Calculated properties

- ferroelectric orthorhombic HfO2: PBE0 calculated Eg^dir 7.12 eV, ρ 10.46 g/cm³, energy above the convex hull of competing phases 23 meV per atom; vs experimental value: HfO2 (monoclinic, P21/c): smallest direct gap 5.61 eV (powder, 300 K, diffuse reflectance); HfO2 (phase not stated): density 10.108 g/cm³ (X-ray diffraction)
- lanarkite-type Pb2O(SeO4): r²SCAN+rVV10 formation energy from the elements -1.2 eV/atom
- Si6P3H11 (P1, no. 1): DFT (r2SCAN) ρ 1.27 g/cm³, energy of cohesion 3.22 eV/atom
- Na4Ni3MnO8 (R-3m, no. 166): DFT (r2SCAN) formation energy from the elements -1.6 eV/atom
- Ti2Ta3WOs4 (R-3m, no. 166): DFT-PBE ρ 16.61 g/cm³, energy above the convex hull of competing phases -4 meV per atom, energy of cohesion 8.16 eV/atom, total density of states (TDOS) at EF 0.25 per eV per atom
- PtAu5In4 (P3m1): DFT-PBE formation energy from the elements -0.2 eV/atom
- Ba3Ag2AuBi3 (Cmcm, no. 63), no spin: DFT (r2SCAN) ρ 8.03 g/cm³, energy of cohesion 3.30 eV/atom, total density of states (TDOS) at EF 0.02 per eV per atom
- TaOs6Ir3 (R3m, no. 160): DFT (r2SCAN) formation energy from the elements -0.2 eV/atom
- FeGeOsO6 (P312, no. 149): r²SCAN+U magnetic moment per atom 0.2 μB per atom
- MgTi4N2 (R3m, no. 160): DFT (r2SCAN) ρ 4.23 g/cm³, energy of cohesion 5.47 eV/atom, total density of states (TDOS) at EF 0.75 per eV per atom
- NiPt6Be (Fm-3m): DFT (r2SCAN) max. atomic moment 0.98 Bohr magnetons, μ_0M_s 0.16 T, abs((N_↑ − N_↓)/(N_↑ + N_↓)) at EF 23 %, energy of the lowest non-ferromagnetic order relative to the ferromagnetic state 16 meV per magnetic atom
- Cu2TiCl6 (R-3): DFT (r2SCAN) ion-clamped dielectric constant (r²SCAN) 7.18